Calculated properties

MACE-MPA-0 (machine-learned potential) gives RbCuTiN2 (P-4m2) a cell volume per atom of 17.1 Å3/atom.
LDA predicts that iron (Fm$\bar{3}$m, No. 225) (remark: doubtful) has a cell volume per atom of 9.6 Å3/atom. Measurements on it find a volume of 11.58 Å³/atom (diffraction).
GGA-PBEsol gives beta-germanium nitride (P6$_{3}$/m, No. 176) a cell volume per atom of 12.4 Å3/atom.
GGA-PBEsol gives ScLaBiFeO$_{6}$ (R3, No. 146) (remark: not the ground state) a cell volume per atom of 12.8 Å3/atom.
GGA-PBEsol gives SrBiSbO6 (P312) a cell volume per atom of 15.2 Å3/atom.
GGA-PBEsol predicts that Sc2O3 (R-3c) has a cell volume per atom of 11.5 Å3/atom. Experiment gives Sc2O3 (Ia-3) a volume of 11.80 Å³/atom (diffraction).
PBE+D3(BJ) predicts that W2V2S5Te3 (Cm) has a cell volume per atom of 19.3 Å3/atom.
PET-MAD-S 1.6 (machine-learned potential) predicts that alpha-cristobalite silica has a cell volume per atom of 14.4 Å3/atom. When it is measured, the volume is 14.35 Å³/atom (diffraction).
MEAM (force field) gives CrFe$_{2}$ (Fmmm, No. 69) (remark: not the ground state) a cell volume per atom of 11.8 Å3/atom.
GFN1-xTB (tight binding) gives zinc-blende indium nitride a cell volume per atom of 17.4 Å3/atom. When InN (P63mc) is measured, the volume is 15.39 Å³/atom (diffraction).
SevenNet-l3i5 (machine-learned potential) predicts that LaCu$_{2}$In (Fm$\bar{3}$m, No. 225) has a cell volume per atom of 20.4 Å3/atom. In experiments on it, the volume is 20.04 Å³/atom (diffraction).
GGA-PBE gives In5AsSb4 (I-4m2) a cell volume per atom of 35.1 Å3/atom.
GFN1-xTB (tight binding) predicts that SnSi$_{2}$Ge$_{3}$ (Pmn2$_{1}$, No. 31) has a cell volume per atom of 24.5 Å3/atom.
GGA-PBEsol predicts that SnSi$_{3}$Ge$_{4}$ (P$\bar{4}$3m, No. 215) has a cell volume per atom of 22.9 Å3/atom.
PET-MAD-S 1.6 (machine-learned potential) gives PdAl$_{2}$ (Fm$\bar{3}$m, No. 225) a cell volume per atom of 17.3 Å3/atom.
PBE+D3(BJ) predicts that CsRbF$_{2}$ (P4/mmm, No. 123) has a cell volume per atom of 25.6 Å3/atom.
PBE+D3(BJ) predicts that SnSSe (P3m1, No. 156) has a cell volume per atom of 24.0 Å3/atom.
GGA-PBEsol predicts that SiSn (P6$_{3}$/mmc, No. 194) has a cell volume per atom of 22.0 Å3/atom.
LDA predicts that rock-salt lithium chloride has a cell volume per atom of 15.3 Å3/atom. Experimentally, it has a volume of 17.00 Å³/atom (diffraction).
PET-OMat-S (machine-learned potential) gives ZnCd$_{2}$Te$_{3}$ (Cm, No. 8) a cell volume per atom of 34.0 Å3/atom.
rigid-ion Morse (force field) gives titanium orthosilicate (P2/c, No. 13) (remark: doubtful: it relaxed to a cell whose proportions differ from the given one's by over 8%) a cell volume per atom of 10.2 Å3/atom.
GGA-PBE gives Co$_{3}$Tc (Pm$\bar{3}$m, No. 221) a cell volume per atom of 11.3 Å3/atom.
PET-OMat-S (machine-learned potential) gives Ag$_{2}$Cu$_{3}$Al$_{5}$ (C2/m, No. 12) a cell volume per atom of 15.5 Å3/atom.
GGA-PBE predicts that Si$_{2}$ZrTiO$_{8}$ (Pmm2, No. 25) has a cell volume per atom of 15.9 Å3/atom.